Calculated properties

Crystal; Symmetry; Case; Theory; Remark; V/N [Å³ per atom]; experiment
hexagonal HfLu; P6̄m2, hexagonal; -; LAK; -; 26; -
rhombohedral zirconium titanate (ZrTiO₄); R3̄m, rhombohedral; -; PBEsol; -; 10; -
rhombohedral LaCuNCl; R3m, rhombohedral; -; PET-MAD-S 1.6 (machine-learned potential); -; 23; -
NaCl-type indium monoselenide; -; -; SCAN; -; 25; -
α-magnesium antimonide; -; -; LAK; -; 27; volume 26.18 Å³/atom (diffraction)
GeTe; P63/mmc; -; PBE; -; 28; GeTe (Fm-3m): volume 26.81 Å³/atom (diffraction)
trigonal CdHgTe₂; P3m1, trigonal; at 1 GPa; MACE-MPA-0+D3(BJ) (machine-learned potential); -; 34; -
tetragonal PbSn₄S₅; I4/mmm, tetragonal; -0.75% biaxial strain in the (001) plane; PBEsol; -; 24; -
SnGe; F-43m; -; MS2; -; 29; -
beta-HGaO₂; -; -; PBEsol; -; 8; HGaO2 (Pnma): volume 8.21 Å³/atom (303 K, diffraction)
Pb2ZrSnO6; P4mm; -0.75% biaxial strain in the (100) plane; PBEsol; -; 14; -
alpha-PbO2-type germania; -; -; SevenNet-l3i5 (machine-learned potential); -; 10; GeO2 (P42/mnm): volume 9.26 Å³/atom (diffraction)
tetragonal Mn₆SiSnC₂; P4/mmm, tetragonal; -; PBEsol; -; 11; -
trigonal Bi₂Se; P3̄m1, trigonal; -; GFN1-xTB (tight binding); doubtful: it relaxed to a cell whose proportions differ from the given one's by over 8%; 28; -
trigonal Zr₂CN; P3̄m1, trigonal; -; PBE; -; 13; -
trigonal GeHg₂SnO₅; P3m1, trigonal; at 3 GPa; r2SCAN+D3(BJ); -; 14; -